Simulation summary

Cd2 Se3 Zn1 [Cc, #9] was studied in HSE, where its formation energy equals -0.80 eV/atom. 1T-HfSe₂ (+2% uniaxial strain along [0001]) was studied in PET-OMat-S+D3(BJ) (machine-learned potential), where its volume equals 24.7 Å³/atom. Within r²SCAN, Zn3S2Te [I-4m2] (-1.5% uniaxial strain along [001], other dimensions held) is found to have a mean distance to the nearest neighbour of 2.394 Å, a shortest distance from Te to its first shell of neighbours of 2.577 Å and a longest distance from Te to its first shell of neighbours of 2.577 Å. Cs1 Lu1 O2 [P6₃/mmc, #194] was studied in MACE-MPA-0 (machine-learned potential), where its bulk modulus equals 89 GPa. Within DFT-LDA, C3 Nb4 Ta2 [P3̄m1, #164] is found to have a volume of 13.4 Å³/atom. Within GGA-PBEsol, Au1 Hf1 Zr2 [P4/mmm, #123] is found to have an elastic Debye temperature of 257.6 K. Within DFT-LDA, Ca4 H1 I1 P2 [R3̄m, #166] is found to have a hole mass (harmonic mean over directions) of 0.839 m_e. N6 Nb4 Ta1 Ti1 [P6̄m2, #187] was studied in PET-MAD-S 1.6 (machine-learned potential) (remark: without LO-TO splitting), where its highest zone-center phonon equals 678 cm-1. Within GGA-PBEsol, C1 Ga2 S1 [I4̄2d, #122] (-1.2% biaxial strain in the (100) plane) is found to have a lowest optical phonon at the zone centre (negative if imaginary) of 111.7 cm⁻¹, a mean electronic relative permittivity of 7.954 and a long-wavelength refractive index (mean over directions) of 2.820. Within PET-OMat-S+D3(BJ) (machine-learned potential), BeZn3S4 [I-42m] is found to have a bulk modulus of 81 GPa. Within GGA-PBEsol, Y2Ir2Cu [Immm] is found to have a density of states within about 0.2 eV of the Fermi level of 0.609 states/eV per atom, a shear modulus (Hill average) of 42.71 GPa, a Young's modulus (Hill average) of 116.0 GPa, a Poisson's ratio (Hill average) of 0.358, a longitudinal speed of sound in a polycrystal of 4.211 km/s and a transverse speed of sound in a polycrystal of 1.978 km/s. Ru1 Ti2 [I4/mmm, #139] was studied in HSE (remark: doubtful: it includes the strain energy of another functional's geometry), where its formation energy equals -0.64 eV/atom. MgCu2GeO4 [I-4] was studied in MS2 (remark: doubtful: it includes the strain energy of another functional's geometry), where its formation energy equals -1.43 eV/atom. Cs1 La1 Te3 Zn1 [Cmcm, #63] was studied in GGA-PBEsol, where its volume equals 37.6 Å³/atom. In experiments on it, the volume is 37.97 Å³/atom (153 K, diffraction). GaAl4As2Bi3 [I-4m2] was studied in PET-OMAD-S (machine-learned potential), where its shear modulus (Hill average) equals 24.33 GPa, its Young's modulus (Hill average) equals 62.57 GPa, its elastic constant C11 equals 81.27 GPa, its elastic constant C12 equals 24.87 GPa, its elastic constant C13 equals 39.23 GPa and its elastic constant C33 equals 69.46 GPa. Within SevenNet-l3i5 (machine-learned potential), TaRh2 [Cmcm] (-3.6% biaxial strain in the (010) plane) is found to have a lowest optical phonon at the zone centre (negative if imaginary) of 47.98 cm⁻¹.